Simulation summary

Task: estimate the DFT-PBEsol result for a substitutional C impurity at the N site (next to 1 Hf, 1 Ti and 4 Zr) in HfZr2Ti2N5 (hafnium zirconium titanium nitride) (Cm) (substitution level 1/15).
Answer: D(E) averaged from about 0.4 eV below to about 0.4 eV above EF 0.367 states/eV per atom

Q: What does DFT-r2SCAN give for the (1 0 0) face of Ti4NbN5 (titanium niobium nitride) (I4/m) (13.5 Å thin film) (remark: doubtful: it includes the strain energy of another functional's geometry)?
A: The γ_surf is 1.9 J/m2.

Q: What does DFT-r2SCAN give for a substitutional Pd impurity at the Ni site in Fe-Pt-Ni compound FePt2Ni (P4/mmm) (substitution level 1/8) (remark: not the ground state)?
A: The D(E) averaged from about 0.4 eV below to about 0.4 eV above EF is 0.595 states/eV per atom, the spin polarisation near the Fermi level is -49.18 %, the cell spin magnetic moment is 39.81 Bohr magnetons and the maximum spin magnetic moment on a single atom is 3.427 Bohr magnetons.

Q: What does PET-OMat-S (machine-learned potential) give for rutile tin dioxide (P4_2/mnm)?
A: The atomic volume is 13 Å³/atom.
In the lab, SnO2 (P42/mnm) shows a volume of 11.92 Å³/atom (diffraction).

Task: estimate the DFT-PBE result for ordered Na0.5Li0.5Cl(11-20) (R-3m) (11.3 Å thin film) (remark: doubtful: it includes the strain energy of another functional's geometry).
Answer: γ_surf 0.3 J/m2

Q: What does DFT-PBEsol give for CoNiGeSi (P2_1/m)?
A: The unit-cell parameter a is 5.192 Å, the cell length b is 3.240 Å, the unit cell dimension c is 5.851 Å, the ρ_calc is 7.367 g/cc, the mean nearest-neighbour (NN) spacing is 2.280 Å and the lattice angle β of the conventional cell is 90.41 °.

Task: estimate the PBE+D3(BJ) result for a substitutional Te impurity at the S site (site 4 of 4) in TaW2MoS8 (tantalum tungsten molybdenum sulfide) (P-6m2) (substitution level 1/24).
Answer: D(E) averaged from about 0.4 eV below to about 0.4 eV above EF 0.186 states/eV per atom

Q: What does DFT-PBE give for Cl substituting for S (site 1 of 4) in Cd3Zn3S4Se2 (P3m1) (1 in 12)?
A: The unit-cell parameter a is 4.097 Å, the unit cell dimension c is 20.36 Å, the doped-site bond distance d_avg, averaged over the 4 nearest neighbours is 2.737 Å and the relative change in volume per atom is 1.897 %.

Task: estimate the PBEsol+D3 result for a two-dimensional structure of Cd3Br4Cl2 (P-1) (1 ML) (remark: doubtful: it includes the strain energy of another functional's geometry).
Answer: enthalpy of formation -1.1 eV per atom

Task: estimate the AM05 result for neutral antisite Al on the C sublattice in Ti2AlC MAX phase (P6_3/mmc) (cell size N_atoms = 32).
Answer: D(E) averaged from about 0.4 eV below to about 0.4 eV above EF 0.494 states/eV per atom

Q: What does DFT-PBE give for ordered Ga0.8Al0.2As(1 0 0) (I-4) (18.0 Å thin film)?
A: The calculated VBM–CBM gap is 0.9 eV.
When Ga0.8Al0.2As (alloy, F-43m) is measured, the band gap is 1.76 eV (film, low temperature, -400 mV bias, photocurrent onset).

Q: What does DFT-PBEsol give for a neutral Se vacancy defect (site 2 of 5) in ordered Hg0.8Zn0.2Se (Cm) (cell size N_atoms = 30)?
A: The mean outward displacement of first-shell atoms from the defect site is -0.172 Å and the maximum atomic displacement in the host lattice is 1.940 Å.